Zn$_{2}$HgSeTe$_{2}$ (#119) / MACE-MPA-0 (machine-learned potential) / elastic constant C$_{44}$: 23.52 GPa / Poisson's ratio ν$_{H}$ in the Hill approximation: 0.327 / v$_{L}$ (polycrystal): 3.247 km s⁻¹ / v$_{t}$ (polycrystal): 1.645 km s⁻¹ / Debye temperature from elastic wave velocities: 176.8 K
ScSbSe2Te (R3m) / SevenNet-0+D3(BJ) (machine-learned potential) / elastic constant C$_{44}$: 15.47 GPa / Poisson's ratio ν$_{H}$ in the Hill approximation: 0.317
Fe-Co-Pt compound Fe$_{2}$Co$_{2}$Pt (#160) / EAM (force field) / elastic constant C$_{44}$: 42.43 GPa / Poisson's ratio ν$_{H}$ in the Hill approximation: 0.369 / v$_{L}$ (polycrystal): 4.294 km s⁻¹ / v$_{t}$ (polycrystal): 1.955 km s⁻¹ / Debye temperature from elastic wave velocities: 286.5 K
bcc Na / GGA-PBEsol / elastic constant C$_{44}$: 6.26 GPa / Poisson's ratio ν$_{H}$ in the Hill approximation: 0.342; vs expt.: C44 4.3 GPa, Poisson's ratio 0.34 (bcc, 298 K)
ordered HgS$_{0.75}$Se$_{0.25}$ (#156), lattice fixed to that of Cd$_{4}$S$_{3}$Se / SevenNet-l3i5 (machine-learned potential) / elastic constant C$_{44}$: 9.91 GPa / Poisson's ratio ν$_{H}$ in the Hill approximation: 0.402 / v$_{L}$ (polycrystal): 3.051 km s⁻¹ / v$_{t}$ (polycrystal): 1.234 km s⁻¹ / Debye temperature from elastic wave velocities: 138.4 K
CoNiC2O6 (R-3) / PET-OMat-S (machine-learned potential) / elastic constant C$_{44}$: 51.77 GPa
SrCu$_{2}$S$_{2}$ (strontium copper sulfide) (#139) / PET-OMat-S (machine-learned potential) / elastic constant C$_{44}$: 17.75 GPa / Poisson's ratio ν$_{H}$ in the Hill approximation: 0.337 / v$_{L}$ (polycrystal): 4.638 km s⁻¹ / v$_{t}$ (polycrystal): 2.298 km s⁻¹ / Debye temperature from elastic wave velocities: 293.2 K
HfSi$_{3}$C$_{2}$Ge$_{2}$ (#156) / PET-MAD-S 1.6 (machine-learned potential) / elastic constant C$_{44}$: 56.26 GPa
La$_{2}$O$_{3}$ (lanthanum oxide) (#115) / PET-OMat-S (machine-learned potential) / elastic constant C$_{44}$: 37.13 GPa / Poisson's ratio ν$_{H}$ in the Hill approximation: 0.286 / v$_{L}$ (polycrystal): 5.146 km s⁻¹ / v$_{t}$ (polycrystal): 2.815 km s⁻¹ / Debye temperature from elastic wave velocities: 351.0 K; vs expt.: La2O3 (P-3m1): Debye temperature 433 K
Au$_{2}$C$_{3}$I (#166) / SevenNet-l3i5 (machine-learned potential) / elastic constant C$_{44}$: 35.71 GPa
CrMoN$_{2}$ (chromium molybdenum nitride) (#164) / MACE-MPA-0 (machine-learned potential) / elastic constant C$_{44}$: 196.8 GPa / Poisson's ratio ν$_{H}$ in the Hill approximation: 0.298 / v$_{L}$ (polycrystal): 9.188 km s⁻¹ / v$_{t}$ (polycrystal): 4.926 km s⁻¹ / Debye temperature from elastic wave velocities: 780.0 K
Ni$_{6}$BGa$_{2}$ (#189) / MACE-MPA-0 (machine-learned potential) / elastic constant C$_{44}$: 105.2 GPa / Poisson's ratio ν$_{H}$ in the Hill approximation: 0.321 / v$_{L}$ (polycrystal): 5.577 km s⁻¹ / v$_{t}$ (polycrystal): 2.865 km s⁻¹ / Debye temperature from elastic wave velocities: 430.8 K
InGaN2 (P3m1) / PET-MAD-S 1.6 (machine-learned potential) / elastic constant C$_{44}$: 62.88 GPa
Hf3Mo2Ga3 (P63/mcm) / PET-OMat-S (machine-learned potential) / elastic constant C$_{44}$: 70.18 GPa / Poisson's ratio ν$_{H}$ in the Hill approximation: 0.287 / v$_{L}$ (polycrystal): 4.632 km s⁻¹ / v$_{t}$ (polycrystal): 2.530 km s⁻¹ / Debye temperature from elastic wave velocities: 322.5 K
Al-Co compound AlCo (#221), lattice fixed to that of TiCo / GGA-PBEsol / elastic constant C$_{44}$: 104.2 GPa / maximum spin magnetic moment on a single atom: 0.000 Bohr magnetons / Poisson's ratio ν$_{H}$ in the Hill approximation: 0.210 / v$_{L}$ (polycrystal): 6.304 km s⁻¹ / v$_{t}$ (polycrystal): 3.820 km s⁻¹ / Debye temperature from elastic wave velocities: 538.3 K; vs expt.: unstrained AlCo (Pm-3m): Debye temperature 630 K (calorimetric, adiabatic low-temperature calorimetry)
TaMnFe4 (P-6m2) / MACE-MPA-0 (machine-learned potential) / elastic constant C$_{44}$: 74.48 GPa
ordered ZnSe$_{0.75}$Te$_{0.25}$ (#156) / SevenNet-0+D3(BJ) (machine-learned potential) / elastic constant C$_{44}$: 16.25 GPa
Au3Na5O4 (I4/mmm) / MACE-MPA-0 (machine-learned potential) / elastic constant C$_{44}$: 20.91 GPa / Poisson's ratio ν$_{H}$ in the Hill approximation: 0.257 / v$_{L}$ (polycrystal): 3.818 km s⁻¹ / v$_{t}$ (polycrystal): 2.184 km s⁻¹ / Debye temperature from elastic wave velocities: 283.3 K
ordered Hg$_{0.5}$Cd$_{0.5}$S$_{0.5}$Se$_{0.5}$ (#156) / MACE-MPA-0 (machine-learned potential) / elastic constant C$_{44}$: 11.58 GPa / Poisson's ratio ν$_{H}$ in the Hill approximation: 0.357 / v$_{L}$ (polycrystal): 3.168 km s⁻¹ / v$_{t}$ (polycrystal): 1.495 km s⁻¹ / Debye temperature from elastic wave velocities: 163.7 K
VFe$_{3}$N (vanadium iron nitride) (#123) / MACE-MPA-0 (machine-learned potential) / elastic constant C$_{44}$: 73.17 GPa
FeMoPBi (#156) / MACE-MPA-0 (machine-learned potential) / elastic constant C$_{44}$: 32.87 GPa / Poisson's ratio ν$_{H}$ in the Hill approximation: 0.320 / v$_{L}$ (polycrystal): 4.135 km s⁻¹ / v$_{t}$ (polycrystal): 2.127 km s⁻¹ / Debye temperature from elastic wave velocities: 277.3 K
Mg$_{4}$CdCoO$_{6}$ (magnesium cadmium cobalt oxide) (#164) / PET-OMat-S (machine-learned potential) / elastic constant C$_{44}$: 65.40 GPa
Zn$_{2}$GeTe$_{3}$ (#156) / LDA / elastic constant C$_{44}$: -117.7 GPa
Ga$_{2}$AlAsSb$_{2}$ (#156) / GGA-PBEsol (remark: doubtful) / elastic constant C$_{44}$: 28.71 GPa / Poisson's ratio ν$_{H}$ in the Hill approximation: 0.287 / Vickers hardness H$_{V}$ from an empirical formula: 4.211 GPa / v$_{L}$ (polycrystal): 4.313 km s⁻¹ / v$_{t}$ (polycrystal): 2.359 km s⁻¹ / Debye temperature from elastic wave velocities: 261.8 K
fcc Ti / LDA / elastic constant C$_{44}$: 52.86 GPa
In$_{2}$AlAs$_{3}$ (indium aluminum arsenide) (#156) / GGA-PBE (remark: doubtful) / elastic constant C$_{44}$: 24.47 GPa / Poisson's ratio ν$_{H}$ in the Hill approximation: 0.285 / Vickers hardness H$_{V}$ from an empirical formula: 3.745 GPa / v$_{L}$ (polycrystal): 4.126 km s⁻¹ / v$_{t}$ (polycrystal): 2.261 km s⁻¹ / Debye temperature from elastic wave velocities: 248.8 K
ordered Ge$_{0.25}$Si$_{0.75}$ (#115) / GFN1-xTB (tight binding) / elastic constant C$_{44}$: 51.77 GPa
In2GaAlS6 (R3) / MACE-MPA-0 (machine-learned potential) / elastic constant C$_{44}$: 11.47 GPa / Poisson's ratio ν$_{H}$ in the Hill approximation: 0.390 / v$_{L}$ (polycrystal): 4.711 km s⁻¹ / v$_{t}$ (polycrystal): 1.999 km s⁻¹ / Debye temperature from elastic wave velocities: 246.5 K
wurtzite BAs (P63mc) / GFN1-xTB (tight binding) / elastic constant C$_{44}$: 108.7 GPa
In$_{3}$P$_{2}$Sb (#119) / GGA-PBEsol / elastic constant C$_{44}$: 33.78 GPa / Poisson's ratio ν$_{H}$ in the Hill approximation: 0.300 / Vickers hardness H$_{V}$ from an empirical formula: 3.952 GPa / v$_{L}$ (polycrystal): 4.205 km s⁻¹ / v$_{t}$ (polycrystal): 2.249 km s⁻¹ / Debye temperature from elastic wave velocities: 245.6 K
HfNbN2 (P-6m2) / SevenNet-0 (machine-learned potential) / elastic constant C$_{44}$: 117.1 GPa / Poisson's ratio ν$_{H}$ in the Hill approximation: 0.352 / v$_{L}$ (polycrystal): 6.163 km s⁻¹ / v$_{t}$ (polycrystal): 2.944 km s⁻¹ / Debye temperature from elastic wave velocities: 439.8 K
Cr$_{3}$NiO$_{6}$ (chromium nickel oxide) (#146) / CHGNet 0.3.0 (machine-learned potential) (remark: not the ground state) / elastic constant C$_{44}$: 66.84 GPa / Poisson's ratio ν$_{H}$ in the Hill approximation: 0.325 / v$_{L}$ (polycrystal): 6.410 km s⁻¹ / v$_{t}$ (polycrystal): 3.265 km s⁻¹ / Debye temperature from elastic wave velocities: 504.0 K